Relaxed structures from a DFT study of Au on Ge's site in GeSe2 (I-42d)

They can include metastable forms and reference structures, such as a clean host or a free molecule. Learned potentials proposed many of the starting structures, and made any amorphous part.

A periodic cell (AuGe15Se32, charge -1), relaxed in r2SCAN+rVV10 with forces of up to 0.12 eV/Å left:
48
Lattice="-11.5864 0 0 0 -11.5864 0 -5.7932 -5.7932 9.6418" pbc="T T T"
Ge -5.796 -5.795 0.004
Ge -5.774 -11.575 0.053
Se -10.035 -9.854 0.887
Se -1.604 -1.685 0.964
Se -7.244 -7.24 1.208
Se -1.438 -7.194 1.219
Se -10.189 -4.372 1.201
Se -4.342 -4.358 1.202
Se -4.367 -10.123 1.289
Se -7.188 -1.431 1.297
Ge -11.509 -8.703 2.284
Ge -11.725 -2.915 2.305
Ge -5.756 -2.913 2.449
Ge -5.816 -8.67 2.458
Se -10.212 -13.059 3.479
Se -12.978 -10.146 3.506
Se -10.172 -7.241 3.622
Se -4.315 -7.234 3.607
Se -7.243 -4.34 3.614
Se -4.286 -13.113 3.68
Se -7.284 -10.068 3.692
Se -13.034 -4.38 3.667
Ge -14.388 -8.681 4.739
Ge -8.772 -2.895 4.733
Ge -8.71 -8.609 4.89
Ge -14.468 -2.983 4.92
Se -7.314 -13.058 5.944
Se -13.021 -13.043 6.043
Se -10.156 -10.113 6.038
Se -4.278 -10.082 5.955
Se -12.991 -7.232 5.985
Se -10.158 -4.354 5.973
Se -7.264 -7.172 6.115
Se -4.323 -4.417 6.158
Ge -8.714 -11.605 7.182
Ge -14.469 -11.548 7.186
Ge -14.453 -5.905 7.344
Ge -8.7 -5.678 7.323
Se -7.221 -10.182 8.333
Se -12.988 -15.959 8.441
Se -15.909 -12.999 8.369
Se -10.133 -13.031 8.444
Se -10.181 -7.204 8.412
Se -13.032 -10.134 8.451
Se -7.499 -15.802 8.686
Se -15.64 -7.384 8.716
Ge -5.798 -11.599 9.593
Au -5.79 -5.824 9.619

A periodic cell (AuGe15Se32, charge -1, atomic moments summing to 1.4 μB), relaxed in r2SCAN+rVV10:
48
Lattice="-11.5864 0 0 0 -11.5864 0 -5.7932 -5.7932 9.6418" pbc="T T T"
Ge -5.771 -11.584 0.048
Ge -5.797 -5.795 0.017
Se -10.085 -10.093 1.146
Se -1.521 -1.456 1.141
Se -7.231 -7.266 1.21
Se -1.414 -7.24 1.221
Se -10.202 -4.33 1.195
Se -4.356 -4.339 1.212
Se -4.349 -10.154 1.299
Se -7.209 -1.44 1.269
Ge -11.712 -2.867 2.335
Ge -11.49 -8.706 2.354
Ge -5.795 -8.687 2.462
Ge -5.784 -2.905 2.458
Se -10.173 -13.034 3.494
Se -12.992 -10.138 3.534
Se -4.318 -7.256 3.636
Se -10.133 -7.226 3.639
Se -13.048 -4.36 3.629
Se -7.257 -4.338 3.63
Se -4.33 -13.094 3.701
Se -7.257 -10.094 3.694
Ge -14.392 -8.698 4.782
Ge -8.786 -2.892 4.753
Ge -8.686 -8.621 4.881
Ge -14.485 -2.974 4.893
Se -12.941 -7.222 5.925
Se -10.238 -4.365 5.898
Se -13.025 -13.068 6.046
Se -7.323 -13.062 5.977
Se -10.142 -10.112 6.038
Se -4.28 -10.125 5.983
Se -7.274 -7.17 6.118
Se -4.312 -4.415 6.139
Ge -14.469 -11.597 7.213
Ge -8.712 -11.589 7.213
Ge -8.752 -5.652 7.237
Ge -14.41 -5.91 7.269
Se -12.981 -15.972 8.431
Se -15.946 -13.024 8.393
Se -7.23 -10.162 8.383
Se -10.134 -7.191 8.436
Se -7.526 -15.74 8.521
Se -10.122 -13.025 8.471
Se -13.055 -10.158 8.465
Se -15.618 -7.383 8.593
Au -5.81 -5.779 9.276
Ge -5.802 -11.594 9.62

A periodic cell (AuGe15Se32, charge +1), relaxed in r2SCAN+rVV10 with forces of up to 0.13 eV/Å left:
48
Lattice="-11.5864 0 0 0 -11.5864 0 -5.7932 -5.7932 9.6418" pbc="T T T"
Ge -5.791 -11.575 0.036
Ge -11.588 -5.79 0.059
Ge -5.766 -5.753 0.077
Se -1.475 -7.369 1.11
Se -10.932 -11.105 1.216
Se -4.354 -10.125 1.236
Se -10.141 -4.316 1.249
Se -7.222 -1.449 1.247
Se -7.217 -7.222 1.259
Se -4.329 -4.307 1.287
Se -1.15 -1.052 1.457
Ge -11.802 -8.936 2.36
Ge -5.794 -8.702 2.465
Ge -11.492 -2.816 2.505
Ge -5.762 -2.837 2.483
Se -10.089 -7.585 3.261
Se -13.095 -4.21 3.503
Se -4.332 -12.921 3.652
Se -13.226 -10.241 3.709
Se -7.176 -10.216 3.659
Se -4.372 -7.231 3.668
Se -7.149 -4.317 3.708
Se -10.081 -13.012 3.789
Ge -14.472 -14.375 4.826
Ge -8.693 -8.799 4.786
Ge -8.648 -14.52 4.903
Ge -14.45 -8.601 4.886
Se -12.77 -7.209 5.792
Se -7.389 -7.186 5.945
Se -10.266 -4.389 5.851
Se -4.185 -4.441 5.949
Se -13.026 -12.987 6.084
Se -7.262 -12.97 6.076
Se -10.163 -10.126 6.076
Se -4.287 -10 6.197
Ge -14.195 -5.841 7.077
Ge -8.868 -5.769 7.178
Ge -14.457 -11.547 7.329
Ge -8.702 -11.542 7.305
Se -7.59 -15.675 8.208
Se -15.606 -7.299 8.235
Se -13.023 -15.924 8.477
Se -15.93 -13.01 8.489
Se -10.123 -13 8.506
Se -13.002 -10.101 8.511
Se -7.226 -10.109 8.517
Se -10.135 -7.251 8.518
Au -5.616 -5.468 8.46

A periodic cell (AuGe15Se32, charge +1, atomic moments summing to 1.4 μB), relaxed in r2SCAN+rVV10:
48
Lattice="-11.5864 0 0 0 -11.5864 0 -5.7932 -5.7932 9.6418" pbc="T T T"
Ge -5.823 -11.563 0.075
Ge -11.559 -5.783 0.094
Ge -5.778 -5.806 0.148
Se -10.865 -10.994 1.064
Se -1.4 -7.374 1.171
Se -4.346 -10.139 1.256
Se -7.233 -7.278 1.315
Se -10.131 -4.276 1.26
Se -4.369 -4.299 1.318
Se -7.283 -1.405 1.278
Se -1.075 -0.968 1.286
Ge -11.705 -9.008 2.345
Ge -11.504 -2.726 2.449
Ge -5.771 -8.724 2.515
Ge -5.814 -2.812 2.49
Se -10.058 -7.618 3.311
Se -13.084 -4.154 3.433
Se -4.344 -12.927 3.647
Se -10.06 -12.949 3.732
Se -13.211 -10.24 3.688
Se -4.364 -7.202 3.677
Se -7.19 -4.288 3.727
Se -7.086 -10.232 3.801
Ge -14.459 -14.369 4.807
Ge -8.678 -8.836 4.844
Ge -14.376 -8.549 4.825
Ge -8.729 -14.498 4.89
Se -12.74 -7.102 5.718
Se -10.372 -4.367 5.787
Se -7.435 -7.087 5.949
Se -4.192 -4.372 5.995
Se -13.023 -12.953 6.068
Se -10.15 -10.15 6.149
Se -7.294 -13.075 6.162
Se -4.227 -9.874 6.255
Ge -14.196 -5.814 7.057
Ge -8.995 -5.719 7.149
Ge -14.434 -11.539 7.347
Ge -8.704 -11.582 7.367
Au -5.793 -5.881 8.099
Se -7.575 -15.801 8.24
Se -15.502 -7.444 8.201
Se -13.082 -15.927 8.525
Se -15.918 -12.994 8.479
Se -12.96 -10.141 8.549
Se -7.219 -10.129 8.538
Se -10.203 -7.231 8.507
Se -10.111 -13.035 8.59

A periodic cell (AuGe15Se32, charge +3), relaxed in r2SCAN+rVV10 with forces of up to 0.10 eV/Å left:
48
Lattice="-11.5864 0 0 0 -11.5864 0 -5.7932 -5.7932 9.6418" pbc="T T T"
Ge -5.824 -11.581 0.086
Ge -11.576 -5.786 0.195
Ge -5.796 -5.793 0.182
Se -10.762 -10.875 1.08
Se -1.423 -7.361 1.241
Se -0.966 -0.874 1.207
Se -4.325 -10.189 1.257
Se -7.242 -7.32 1.301
Se -10.136 -4.259 1.28
Se -4.367 -4.254 1.298
Se -7.314 -1.401 1.265
Ge -11.697 -9.017 2.356
Ge -11.49 -2.649 2.415
Ge -5.713 -8.703 2.485
Ge -5.88 -2.845 2.479
Se -10.049 -7.68 3.379
Se -13.135 -3.987 3.424
Se -4.327 -7.101 3.567
Se -7.21 -4.463 3.602
Se -9.958 -12.978 3.738
Se -13.259 -10.233 3.686
Se -4.586 -12.91 3.791
Se -6.942 -10.21 3.864
Ge -14.316 -8.401 4.696
Ge -8.825 -3.179 4.713
Ge -2.943 -14.253 4.824
Ge -8.64 -8.902 4.854
Se -12.647 -7.076 5.67
Se -10.493 -4.474 5.708
Se -4.17 -4.402 5.934
Se -7.426 -7.169 5.978
Se -13.14 -12.781 6.071
Se -10.028 -10.413 6.067
Se -7.329 -13.809 6.519
Se -4.227 -9.335 6.486
Ge -14.137 -5.812 6.955
Ge -9.029 -5.749 7.015
Ge -8.693 -11.75 7.483
Ge -14.464 -11.392 7.462
Au -5.74 -5.712 7.981
Se -7.615 -15.597 8.139
Se -15.551 -7.517 8.105
Se -13.144 -15.984 8.535
Se -15.923 -12.91 8.501
Se -7.216 -10.227 8.505
Se -10.21 -13.104 8.636
Se -12.906 -10.06 8.594
Se -10.045 -7.171 8.571

A periodic cell (AuGe15Se32, charge +3, atomic moments summing to 1.4 μB), relaxed in r2SCAN+rVV10 with forces of up to 0.13 eV/Å left:
48
Lattice="-11.5864 0 0 0 -11.5864 0 -5.7932 -5.7932 9.6418" pbc="T T T"
Ge -5.829 -11.593 0.062
Ge -11.634 -5.75 0.174
Ge -5.756 -5.804 0.221
Se -10.736 -10.894 1.046
Se -0.947 -0.897 1.138
Se -4.352 -10.171 1.226
Se -1.441 -7.408 1.178
Se -7.246 -7.289 1.337
Se -10.168 -4.301 1.337
Se -7.279 -1.417 1.293
Se -4.351 -4.265 1.355
Ge -11.69 -9.035 2.314
Ge -11.495 -2.633 2.439
Ge -5.753 -8.728 2.494
Ge -5.839 -2.837 2.541
Se -10.051 -7.679 3.337
Se -13.095 -3.991 3.502
Se -4.341 -7.147 3.585
Se -9.95 -12.905 3.669
Se -4.473 -12.874 3.746
Se -13.24 -10.263 3.652
Se -7.22 -4.357 3.72
Se -6.978 -10.263 3.85
Ge -14.289 -8.435 4.666
Ge -8.674 -8.935 4.825
Ge -8.781 -2.98 4.843
Ge -2.95 -14.27 4.873
Se -12.634 -7.069 5.62
Se -10.451 -4.358 5.782
Se -7.471 -7.108 5.887
Se -4.216 -4.46 5.938
Se -13.122 -12.829 6.124
Se -10.121 -10.296 6.095
Se -7.322 -13.352 6.345
Se -4.179 -9.425 6.465
Ge -14.138 -5.847 6.936
Ge -9.037 -5.721 7.068
Ge -8.704 -11.662 7.423
Ge -14.432 -11.424 7.508
Au -5.8 -6.051 7.907
Se -15.474 -7.648 8.089
Se -7.509 -15.867 8.208
Se -13.204 -16.019 8.546
Se -15.964 -12.892 8.498
Se -10.158 -7.228 8.494
Se -10.164 -13.067 8.625
Se -12.895 -10.065 8.647
Se -7.277 -10.138 8.556

A periodic cell (AuGe15Se32, charge -3), relaxed in r2SCAN+rVV10 with forces of up to 0.12 eV/Å left:
48
Lattice="-11.5864 0 0 0 -11.5864 0 -5.7932 -5.7932 9.6418" pbc="T T T"
Ge -0.011 -5.767 0.008
Ge -5.779 -0.049 0.002
Au -11.393 -11.719 0.379
Se -9.937 -9.792 1.077
Se -7.223 -7.27 1.14
Se -4.353 -10.173 1.22
Se -4.365 -4.343 1.205
Se -1.66 -1.608 1.245
Se -1.403 -7.186 1.26
Se -10.236 -4.323 1.264
Se -7.212 -1.482 1.254
Ge -5.804 -8.71 2.392
Ge -11.417 -8.647 2.355
Ge -11.798 -2.885 2.419
Ge -5.799 -2.934 2.474
Se -12.976 -10.129 3.434
Se -10.151 -13.055 3.468
Se -4.315 -7.278 3.548
Se -7.279 -4.358 3.644
Se -7.23 -10.095 3.677
Se -4.388 -13.136 3.767
Se -10.159 -7.156 3.765
Se -13.009 -4.416 3.799
Ge -14.384 -8.725 4.697
Ge -8.784 -14.464 4.792
Ge -8.673 -8.606 4.864
Ge -14.514 -3.018 4.951
Se -7.288 -13.002 5.944
Se -4.282 -10.166 5.86
Se -12.995 -7.251 5.871
Se -10.112 -10.133 6.016
Se -10.19 -4.359 5.975
Se -13.071 -13.051 6.066
Se -7.256 -7.224 6.127
Se -4.333 -4.42 6.228
Ge -8.678 -11.585 7.213
Ge -14.489 -11.535 7.209
Ge -14.517 -6.057 7.314
Ge -8.627 -5.6 7.291
Se -13.049 -16.072 8.412
Se -7.228 -15.852 8.412
Se -15.921 -12.979 8.419
Se -7.22 -10.131 8.381
Se -10.101 -7.179 8.397
Se -10.083 -13.034 8.47
Se -13.05 -10.101 8.455
Se -15.736 -7.519 8.519
Ge -11.582 -11.579 9.606

A periodic cell (AuGe15Se32, charge -2, atomic moments summing to 0.7 μB), relaxed in r2SCAN+rVV10 with forces of up to 0.10 eV/Å left:
48
Lattice="-11.5864 0 0 0 -11.5864 0 -5.7932 -5.7932 9.6418" pbc="T T T"
Ge -5.769 -11.58 0.038
Se -9.986 -9.87 1.006
Se -1.623 -1.609 1.079
Se -7.231 -7.253 1.185
Se -1.394 -7.204 1.245
Se -10.22 -4.342 1.216
Se -4.347 -4.337 1.193
Se -4.358 -10.135 1.285
Se -7.196 -1.437 1.277
Ge -11.443 -8.696 2.323
Ge -11.77 -2.88 2.325
Ge -5.806 -8.673 2.452
Ge -5.77 -2.91 2.453
Se -10.196 -13.05 3.464
Se -12.982 -10.133 3.483
Se -4.311 -7.237 3.602
Se -7.257 -4.338 3.617
Se -4.333 -13.114 3.724
Se -7.262 -10.067 3.702
Se -10.165 -7.197 3.692
Se -13.018 -4.389 3.702
Ge -14.378 -8.69 4.733
Ge -8.784 -2.881 4.735
Ge -8.69 -8.589 4.891
Ge -14.478 -2.994 4.917
Se -7.315 -13.024 5.923
Se -4.275 -10.107 5.932
Se -12.962 -7.219 5.912
Se -10.19 -4.348 5.934
Se -13.034 -13.045 6.041
Se -10.134 -10.099 6.047
Se -7.265 -7.176 6.147
Se -4.307 -4.412 6.183
Ge -14.473 -11.555 7.194
Ge -8.703 -11.595 7.196
Ge -14.442 -5.954 7.313
Ge -8.694 -5.618 7.297
Se -7.212 -10.167 8.349
Se -12.996 -15.986 8.427
Se -15.906 -13.01 8.391
Se -13.04 -10.125 8.45
Se -10.151 -7.174 8.399
Se -10.109 -13.03 8.466
Se -7.454 -15.753 8.564
Se -15.644 -7.42 8.612
Ge -11.587 -11.58 9.636
Ge -5.793 -11.594 9.609
Au -5.768 -5.812 9.551

A periodic cell (AuGe15Se32, atomic moments summing to 0.7 μB), relaxed in r2SCAN+rVV10:
48
Lattice="-11.5864 0 0 0 -11.5864 0 -5.7932 -5.7932 9.6418" pbc="T T T"
Ge -5.804 -5.797 0.025
Ge -5.77 -11.574 0.07
Se -10.066 -9.944 0.955
Se -1.55 -1.59 0.981
Se -7.226 -7.26 1.238
Se -1.444 -7.206 1.196
Se -10.178 -4.37 1.173
Se -4.367 -4.346 1.225
Se -4.344 -10.152 1.323
Se -7.204 -1.416 1.305
Ge -11.53 -8.684 2.305
Ge -11.692 -2.923 2.302
Ge -5.787 -8.679 2.484
Ge -5.778 -2.898 2.471
Se -10.211 -13.045 3.478
Se -12.961 -10.149 3.525
Se -10.138 -7.239 3.59
Se -4.292 -7.243 3.637
Se -13.058 -4.382 3.603
Se -7.254 -4.337 3.633
Se -4.297 -13.079 3.679
Se -7.255 -10.089 3.713
Ge -8.799 -2.904 4.742
Ge -14.37 -8.689 4.775
Ge -8.701 -8.626 4.876
Ge -14.466 -2.967 4.877
Se -10.229 -4.357 5.945
Se -13.019 -13.061 6.039
Se -7.34 -13.1 5.999
Se -10.156 -10.119 6.024
Se -4.259 -10.094 5.992
Se -12.937 -7.24 5.995
Se -7.275 -7.149 6.093
Se -4.298 -4.422 6.124
Ge -14.465 -11.594 7.21
Ge -8.725 -11.589 7.206
Ge -14.397 -5.872 7.301
Ge -8.756 -5.685 7.26
Se -15.977 -13.037 8.334
Se -7.223 -10.155 8.344
Se -12.963 -15.941 8.451
Se -10.14 -13.022 8.458
Se -13.059 -10.158 8.476
Se -10.14 -7.211 8.463
Se -7.558 -15.794 8.656
Se -15.608 -7.334 8.694
Au -5.805 -5.785 9.453
Ge -5.803 -11.597 9.58

A periodic cell (AuGe15Se32, atomic moments summing to 2.1 μB), relaxed in r2SCAN+rVV10:
48
Lattice="-11.5864 0 0 0 -11.5864 0 -5.7932 -5.7932 9.6418" pbc="T T T"
Ge -5.781 -11.584 0.024
Se -10.031 -10.008 1.168
Se -7.228 -7.271 1.2
Se -1.417 -7.27 1.204
Se -10.196 -4.327 1.19
Se -4.389 -4.333 1.192
Se -1.536 -1.504 1.156
Se -7.239 -1.419 1.24
Se -4.347 -10.178 1.284
Ge -11.496 -8.68 2.406
Ge -5.773 -8.671 2.442
Ge -11.695 -2.899 2.379
Ge -5.828 -2.91 2.431
Se -10.187 -13.023 3.516
Se -12.975 -10.156 3.555
Se -4.286 -7.248 3.609
Se -13.048 -4.4 3.635
Se -7.276 -4.34 3.633
Se -4.337 -13.1 3.651
Se -7.223 -10.075 3.691
Se -10.134 -7.192 3.667
Ge -14.401 -8.711 4.779
Ge -8.777 -2.876 4.767
Ge -8.669 -8.609 4.877
Ge -2.925 -2.991 4.858
Se -12.947 -7.245 5.946
Se -13.061 -13.094 6.028
Se -7.31 -13.045 5.984
Se -10.13 -10.102 6.021
Se -4.297 -10.132 5.972
Se -10.215 -4.334 5.957
Se -7.248 -7.162 6.111
Se -4.341 -4.428 6.11
Ge -14.492 -11.613 7.2
Ge -8.712 -11.574 7.213
Ge -14.411 -5.888 7.245
Ge -8.732 -5.668 7.244
Se -13.002 -15.959 8.428
Se -15.982 -13.033 8.379
Se -10.131 -13.026 8.44
Se -13.064 -10.174 8.431
Se -7.246 -10.148 8.412
Se -7.394 -15.778 8.492
Se -15.701 -7.359 8.53
Se -10.1 -7.2 8.457
Au -5.758 -5.771 9.509
Ge -11.603 -11.598 9.633
Ge -5.808 -11.59 9.623

A periodic cell (AuGe15Se32, charge +2, atomic moments summing to 0.7 μB), relaxed in r2SCAN+rVV10 with forces of up to 0.11 eV/Å left:
48
Lattice="-11.5864 0 0 0 -11.5864 0 -5.7932 -5.7932 9.6418" pbc="T T T"
Ge -5.867 -11.585 0.045
Ge -5.753 -5.832 0.186
Ge -11.594 -5.736 0.163
Se -10.831 -11.011 0.959
Se -4.395 -10.132 1.181
Se -1.398 -7.404 1.167
Se -1.049 -0.988 1.214
Se -7.255 -7.273 1.33
Se -10.116 -4.296 1.334
Se -4.389 -4.268 1.334
Se -7.305 -1.394 1.292
Ge -11.664 -9.058 2.265
Ge -5.779 -8.727 2.494
Ge -5.855 -2.809 2.513
Ge -11.49 -2.692 2.465
Se -10.016 -7.707 3.291
Se -13.091 -4.079 3.471
Se -13.221 -10.258 3.621
Se -4.345 -7.141 3.561
Se -4.384 -12.896 3.656
Se -7.257 -4.258 3.743
Se -10.097 -12.886 3.766
Se -6.956 -10.264 3.885
Ge -14.274 -8.424 4.615
Ge -2.925 -14.336 4.823
Ge -8.645 -8.909 4.838
Ge -8.743 -14.425 4.924
Se -12.652 -7.048 5.594
Se -7.483 -7.056 5.873
Se -10.378 -4.263 5.894
Se -4.238 -4.401 5.955
Se -13.087 -12.877 6.07
Se -7.287 -13.055 6.212
Se -10.132 -10.16 6.16
Se -4.139 -9.486 6.412
Ge -14.194 -5.851 6.908
Ge -9.001 -5.683 7.162
Ge -8.701 -11.575 7.416
Ge -14.411 -11.487 7.445
Au -5.818 -6.319 7.99
Se -15.397 -7.748 8.067
Se -7.372 -15.982 8.23
Se -13.272 -16.034 8.539
Se -15.976 -12.901 8.462
Se -10.245 -7.229 8.454
Se -10.106 -13.046 8.612
Se -12.896 -10.115 8.597
Se -7.263 -10.092 8.616

A periodic cell (AuGe15Se32, charge +4, atomic moments summing to 0.7 μB), relaxed in r2SCAN+rVV10 with forces of up to 0.14 eV/Å left:
48
Lattice="-11.5864 0 0 0 -11.5864 0 -5.7932 -5.7932 9.6418" pbc="T T T"
Ge -5.829 -11.57 0.086
Ge -11.599 -5.779 0.206
Ge -5.766 -5.787 0.228
Se -10.746 -10.848 1.03
Se -0.942 -0.856 1.134
Se -1.43 -7.37 1.249
Se -7.294 -1.452 1.247
Se -4.338 -10.193 1.273
Se -7.232 -7.302 1.337
Se -10.169 -4.263 1.319
Se -4.321 -4.248 1.331
Ge -11.691 -9.024 2.357
Ge -11.497 -2.596 2.419
Ge -5.721 -8.708 2.514
Ge -5.846 -2.864 2.516
Se -10.045 -7.681 3.385
Se -13.111 -3.936 3.494
Se -9.845 -12.941 3.632
Se -4.305 -7.114 3.574
Se -7.193 -4.483 3.623
Se -13.243 -10.258 3.686
Se -4.609 -12.887 3.83
Se -6.948 -10.234 3.877
Ge -14.291 -8.422 4.696
Ge -8.806 -3.166 4.696
Ge -2.955 -14.201 4.873
Ge -8.665 -8.938 4.856
Se -12.619 -7.095 5.672
Se -10.51 -4.42 5.689
Se -4.156 -4.47 5.878
Se -7.456 -7.152 5.969
Se -13.145 -12.769 6.132
Se -10.053 -10.445 6.07
Se -7.322 -13.789 6.52
Se -4.208 -9.338 6.503
Ge -14.102 -5.831 6.956
Ge -9.065 -5.719 6.998
Ge -8.7 -11.761 7.502
Ge -14.455 -11.36 7.524
Au -5.768 -5.694 7.849
Se -7.618 -15.583 8.131
Se -15.571 -7.506 8.099
Se -13.159 -15.978 8.542
Se -15.907 -12.898 8.539
Se -7.232 -10.221 8.506
Se -12.858 -10.028 8.622
Se -10.049 -7.154 8.559
Se -10.21 -13.12 8.667

A periodic cell (AuGe15Se32, charge +1), relaxed in r2SCAN+rVV10 with forces of up to 0.20 eV/Å left:
48
Lattice="-11.5864 0 0 0 -11.5864 0 -5.7932 -5.7932 9.6418" pbc="T T T"
Ge -5.833 -11.568 0.011
Ge -11.59 -5.862 0.046
Ge -5.833 -5.788 0.143
Au -11.278 -11.743 0.32
Se -1.506 -1.657 0.849
Se -9.865 -9.904 0.993
Se -4.365 -10.188 1.243
Se -1.413 -7.319 1.244
Se -10.201 -4.394 1.249
Se -7.29 -1.427 1.192
Se -7.26 -7.291 1.312
Se -4.367 -4.299 1.274
Ge -11.476 -8.826 2.306
Ge -11.739 -2.895 2.29
Ge -5.842 -2.832 2.425
Ge -5.751 -8.71 2.481
Se -10.172 -13.032 3.428
Se -7.272 -4.371 3.546
Se -13.006 -10.21 3.561
Se -10.137 -7.389 3.648
Se -4.274 -7.217 3.582
Se -13.146 -4.263 3.621
Se -4.453 -12.974 3.717
Se -7.09 -10.149 3.819
Ge -8.944 -3.077 4.598
Ge -14.293 -8.595 4.709
Ge -2.971 -14.427 4.877
Ge -8.673 -8.759 4.896
Se -10.467 -4.448 5.704
Se -12.831 -7.141 5.845
Se -13.112 -12.917 6.022
Se -10.073 -10.367 6.001
Se -7.355 -7.168 6.073
Se -4.314 -4.404 6.053
Se -4.192 -9.665 6.315
Se -7.441 -13.703 6.388
Ge -8.89 -5.605 7.015
Ge -14.426 -5.935 7.13
Ge -14.475 -11.477 7.327
Ge -8.769 -11.746 7.403
Se -7.492 -15.456 8.02
Se -15.941 -7.452 8.177
Se -13.119 -16.006 8.417
Se -15.919 -13.002 8.391
Se -7.235 -10.265 8.384
Se -10.063 -7.092 8.435
Se -10.232 -13.107 8.632
Se -12.999 -10.111 8.558

A periodic cell (AuGe15Se32, charge +1), relaxed in r2SCAN+rVV10 with forces of up to 0.16 eV/Å left:
48
Lattice="-11.5864 0 0 0 -11.5864 0 -5.7932 -5.7932 9.6418" pbc="T T T"
Se -4.354 -4.413 1.047
Se -7.292 -7.23 1.069
Se -4.364 -10.077 1.181
Se -1.511 -7.177 1.223
Se -10.369 -4.197 1.235
Se -10.177 -10.09 1.286
Se -7.151 -1.344 1.277
Se -2.03 -1.68 1.653
Ge -5.735 -2.946 2.25
Ge -5.893 -8.673 2.318
Ge -11.603 -8.592 2.417
Ge -11.821 -3.001 2.674
Se -3.773 -13.232 3.291
Se -7.5 -10.034 3.455
Se -10.242 -13.059 3.606
Se -13.042 -10.098 3.566
Se -4.465 -7.27 3.588
Se -10.194 -7.079 3.61
Se -7.09 -4.26 3.648
Se -12.913 -4.61 4.004
Ge -2.993 -8.744 4.735
Ge -8.661 -14.413 4.779
Ge -8.742 -8.516 4.811
Ge -14.352 -3.129 5.082
Se -7.233 -12.904 5.905
Se -4.445 -10.227 5.894
Se -13.08 -7.354 5.922
Se -10.151 -10.016 5.994
Se -7.204 -7.167 6.03
Se -10.011 -4.303 6.035
Se -13.067 -13.035 6.128
Se -4.38 -4.431 6.19
Ge -14.599 -11.576 7.223
Ge -8.683 -11.469 7.152
Ge -14.444 -5.975 7.272
Ge -8.596 -5.715 7.32
Se -10.105 -12.98 8.303
Se -10.168 -7.221 8.338
Se -13.07 -15.99 8.4
Se -13.109 -10.126 8.375
Se -7.249 -10.042 8.394
Se -16.019 -12.996 8.471
Se -15.662 -7.488 8.612
Se -7.434 -15.834 8.739
Au -17.149 -5.732 9.261
Ge -11.64 -11.608 9.501
Ge -5.894 -11.532 9.63
Ge -11.531 -5.756 9.574

A periodic cell (AuGe15Se32, charge +1, atomic moments summing to 1.4 μB), relaxed in r2SCAN+rVV10 with forces of up to 0.11 eV/Å left:
48
Lattice="-11.5864 0 0 0 -11.5864 0 -5.7932 -5.7932 9.6418" pbc="T T T"
Se -4.344 -4.397 1.025
Se -7.246 -7.249 1.119
Se -4.335 -10.119 1.198
Se -1.466 -7.251 1.224
Se -10.349 -4.222 1.201
Se -10.125 -10.051 1.253
Se -7.166 -1.348 1.298
Se -2.002 -1.648 1.621
Ge -5.718 -2.931 2.243
Ge -5.804 -8.636 2.376
Ge -11.547 -8.642 2.454
Ge -11.827 -3.027 2.613
Se -3.764 -13.213 3.271
Se -10.259 -13.066 3.541
Se -13.015 -10.106 3.612
Se -7.284 -10.027 3.602
Se -4.361 -7.229 3.606
Se -10.156 -7.113 3.636
Se -7.081 -4.26 3.628
Se -12.974 -4.63 3.907
Ge -8.687 -14.42 4.726
Ge -2.952 -8.735 4.79
Ge -8.669 -8.526 4.827
Ge -14.357 -3.13 5.04
Se -7.253 -12.966 5.916
Se -4.412 -10.257 5.891
Se -10.113 -4.309 5.895
Se -10.104 -10.042 5.967
Se -13.086 -7.334 6.022
Se -13.038 -13.074 6.11
Se -7.236 -7.123 6.111
Se -4.393 -4.412 6.161
Ge -14.57 -11.611 7.212
Ge -8.68 -11.504 7.157
Ge -14.497 -5.942 7.325
Ge -8.749 -5.684 7.265
Se -10.125 -12.996 8.311
Se -13.094 -15.95 8.425
Se -13.124 -10.145 8.389
Se -7.226 -10.096 8.389
Se -10.218 -7.204 8.356
Se -15.986 -13.043 8.463
Se -7.561 -15.734 8.618
Se -15.795 -7.38 8.635
Au -5.767 -5.631 9.298
Ge -11.637 -11.609 9.515
Ge -11.582 -17.324 9.599
Ge -5.865 -11.585 9.625

A periodic cell (AuGe15Se32, atomic moments summing to 0.7 μB), relaxed in r2SCAN+rVV10 with forces of up to 0.17 eV/Å left:
48
Lattice="-11.5864 0 0 0 -11.5864 0 -5.7932 -5.7932 9.6418" pbc="T T T"
Ge -5.801 -11.57 0.059
Ge -11.558 -5.782 0.078
Ge -5.793 -5.795 0.101
Se -10.787 -10.946 1.192
Se -1.424 -7.35 1.155
Se -10.11 -4.289 1.237
Se -4.369 -10.121 1.273
Se -7.242 -7.252 1.286
Se -4.368 -4.331 1.298
Se -7.238 -1.434 1.277
Se -1.021 -0.962 1.323
Ge -11.731 -8.959 2.36
Ge -5.82 -8.72 2.507
Ge -5.785 -2.839 2.501
Ge -11.469 -2.742 2.452
Se -10.086 -7.566 3.314
Se -13.084 -4.149 3.406
Se -4.331 -12.923 3.628
Se -10.028 -12.986 3.75
Se -13.197 -10.213 3.706
Se -7.2 -10.23 3.712
Se -4.394 -7.241 3.7
Se -7.168 -4.306 3.739
Ge -14.451 -14.372 4.792
Ge -8.71 -8.795 4.829
Ge -8.696 -14.52 4.926
Ge -14.442 -8.601 4.88
Se -12.794 -7.136 5.73
Se -10.317 -4.433 5.763
Se -7.407 -7.185 6.003
Se -4.175 -4.348 6.003
Se -12.984 -12.999 6.058
Se -7.293 -13.001 6.106
Se -10.175 -10.14 6.111
Se -4.267 -10.07 6.14
Ge -14.195 -5.797 7.089
Ge -8.933 -5.753 7.175
Ge -14.43 -11.583 7.3
Ge -8.719 -11.564 7.334
Se -15.531 -7.325 8.225
Se -7.678 -15.786 8.325
Au -5.714 -5.651 8.274
Se -13 -15.896 8.492
Se -15.913 -13.01 8.487
Se -10.131 -13.028 8.541
Se -13.009 -10.141 8.524
Se -7.23 -10.131 8.533
Se -10.221 -7.261 8.488
